| compound | space group | case | functional | remark | result | expt. |
|---|---|---|---|---|---|---|
| Ag2CdSSiTe3 | #8 | - | PET-MAD-S 1.6 (machine-learned potential) | without LO-TO splitting | ω_max(Γ) 443 cm⁻¹ | - |
| Ba2HfNbO6 | #225 | +2% equibiaxial strain in (111) | HSE06 | - | density of states N(E) averaged over approximately E_F ± 0.2 eV 0.188 states/eV per atom | - |
| Nb2Ni | #140 | - | PBEsol | - | cell volume per atom 15 Å³/atom | - |
| alpha-P2Zn3 | - | ε_biax = -3% in the (001) plane, all other strains zero | revPBE0 | - | calculated E_g 1.8 eV | unstrained P2Zn3 (P42/nmc): band gap 1.5 eV (300 K, direct) |
| Ba2PtCuSb2 | P-6m2 | -3% biaxial strain in the (0001) plane | r2SCAN | - | density of states N(E) averaged over approximately E_F ± 0.2 eV 0.293 states/eV per atom; energy relative to the unstrained structure 28.57 meV atom⁻¹; ⟨σ_∥⟩ (tension positive) -5.430 GPa | - |
| AlPt3 | #59 | - | vdW-DF | doubtful: it includes the strain energy of another functional's geometry | ΔH_f -0.5 eV atom⁻¹ | AlPt3 (P4/mbm): formation enthalpy -280 kJ/mol (quoted from the de Boer 1988 and Pretorius 1991 compilations) |
| CaPtS3 | #194 | - | r2SCAN | - | cell volume per atom 22 Å³/atom | - |
| Li10SiP2Se12 | P42mc | +1% uniaxial strain along [100], other dimensions held | HSE06 | - | average distance from each atom to its closest neighbor 2.354 Å; d_min(P–first shell) 2.191 Å; longest center-to-vertex distance in the P coordination polyhedron 2.218 Å | - |
| hexagonal Gd2O3 | - | ε_biax = +1.6% in the (11-20) plane, all other strains zero | PBEsol | - | magnetization M 2.8 Bohr magnetons per atom | - |
| AsTa | #109 | uniaxial [100] strain of -2% | r2SCAN | - | cell volume per atom 17 Å³/atom | - |
| Ni4AgCuAl2 | R-3m | - | PET-OMat-S (machine-learned potential) | - | ΔH_f -0.3 eV atom⁻¹ | - |
| MoCuO4 | Cmmm | - | MACE-MPA-0 (machine-learned potential) | - | G_VRH 46.88 GPa; E_Hill 122.8 GPa; VRH Poisson's ratio 0.309; polycrystalline P-wave velocity 5.717 km/s; polycrystalline transverse sound velocity 3.003 km/s; elastic-constant Debye temperature T_D 438.0 K | - |
| RnF3 | P21/c | - | r²SCAN+D3(BJ) | - | cell volume per atom 19 Å³/atom | - |
| Cd5S4Se | #87 | uniaxial [001] strain of -1% | vdW-DF-C09 | - | energy relative to the unstrained structure 0.879 meV atom⁻¹; stress along the uniaxial loading direction (positive for tension) -1.408 GPa | - |
| In4S3Se5 | #8 | Cm site ordering, fraction of unlike pairs = 40% | vdW-DF2 | doubtful: it includes the strain energy of another functional's geometry | ΔE relative to the Cm ordered structure (44% unlike pairs) -7.794 meV atom⁻¹ | - |
| Co4LuNb | #216 | - | MACE-MPA-0 (machine-learned potential) | without LO-TO splitting | ω_max(Γ) 284 cm⁻¹ | - |
| Ag3In2Sn2 | #107 | -1% equibiaxial strain in (001) | LDA | - | density of states N(E) averaged over approximately E_F ± 0.2 eV 0.310 states/eV per atom | - |
| MgNa2S3SeZr | #12 | C2/m site ordering, fraction of unlike pairs = 50% | PET-OMAD-S (machine-learned potential) | - | cell volume per atom 21 Å³/atom | - |
| NPbScTi | #164 | - | PBEsol | - | ΔH_f -1.2 eV atom⁻¹ | - |
| AsInS2 | R3m | - | LDA | doubtful: it relaxed to a cell whose proportions differ from the given one's by over 8% | lowest zone-centre optic mode frequency (negative when imaginary) 63.48 cm⁻¹ | - |
| Pt3Sc4Zn | #123 | +1.6% equibiaxial strain in (001) | PBEsol | - | density of states N(E) averaged over approximately E_F ± 0.2 eV 0.575 states/eV per atom; ⟨σ_∥⟩ (tension positive) 2.587 GPa | - |
| Hf2NiSi2 | C2/m | - | PET-OMat-S (machine-learned potential) | - | ΔH_f -0.9 eV atom⁻¹ | - |
| Cu3Ti | #221 | - | HISS | - | calculated E_g 0.0 eV | - |
| Co2Pt | #8 | - | PBEsol | - | cell volume per atom 12 Å³/atom | - |